Crystal; Symmetry; System; Functional; Remark; Total magnetic moment per atom [μB/atom]; experiment
monoclinic Ti3VO8; Cm; -1.5% biaxial strain in the (001) plane, other dimensions held; PBE; -; 0.08; -
spinel FeCr2S4; Fd-3m; at 4 GPa; PBE; -; 0.29; FeCr2S4 (normal spinel, Fd-3m) at ambient pressure: saturation moment per atom = 0.2686 μB (single crystal, 4.2 K, SQUID magnetometry)
PtPdNi2; C2/m; -; WC; -; 0.52; -
NbCoCu; Imma; +0.8% biaxial strain in the (001) plane; LDA; -; 0.00; -
orthorhombic MoFeIr2B2; Pmn2_1; +2% biaxial strain in the (010) plane, other dimensions held; PBEsol; -; 0.35; -
spinel CdCr2S4; Fd-3m; +2.25% biaxial strain in the (001) plane; r2SCAN; -; 0.86; CdCr2S4 (spinel, Fd-3m): saturation moment per atom = 0.793 μB (single crystal, 4.2 K, vapor transport grown)
Bi3FeO6; P31c; -; r2SCAN; -; 0.00; -
cubic TiNbCo4; F-43m; -; revPBE; -; 0.25; -
orthorhombic MnFeCo3Pd3; Pmmm; -; PW91; -; 1.41; -
L12 Fe3Pt; Pm-3m; -; PBEsol; -; 2.09; saturation moment per atom = 2.15 μB
tetragonal LiCr2InF8; I422; -; PBE; -; 0.67; -
trigonal NbCo2; P-3m1; -; PBEsol; -; 0.89; -
tetragonal ZrCr4N5; I4/mmm; -; PBE; -; 1.05; -
tetragonal Nb4VN5; I4/m; -; r2SCAN; -; 0.14; -
triclinic TiFeRuO5; P-1; -; r2SCAN; -; 0.33; -
rhombohedral BiFeO3; R3c; +3.6% biaxial strain in the (0001) plane, other dimensions held; WC; -; 0.00; BiFeO3 (perovskite): saturation moment per atom = 0.01 μB (in a saturating field, 5 K, weak ferromagnetism of canted antiferromagnet, epitaxial film, SQUID magnetometry)
cubic Mn3S4; Fd-3m; +3.6% biaxial strain in the (111) plane; PW91; -; 0.43; -
trigonal TiReS3Se; P3m1; -3% biaxial strain in the (0001) plane, other dimensions held; PBE+D3(BJ); -; 0.02; -
SrFe2ZrO6; Imm2; -; PBEsol; -; 0.59; -
Fe3NiO4; Pmmm; +1% biaxial strain in the (001) plane; LDA; doubtful; 1.72; -
CaMnFeAs2; I-4m2; -; PBEsol; -; 0.50; -
orthorhombic MgCr2Nb2O9; Cmc2_1; -; r2SCAN; -; 0.43; -
hexagonal SbVS4; P-6m2; spins alternating (0001) planes; LDA; -; 0.00; -
cubic Sr2OsGaO6; Fm-3m; -; r2SCAN+D3(BJ); not the ground state; 0.30; -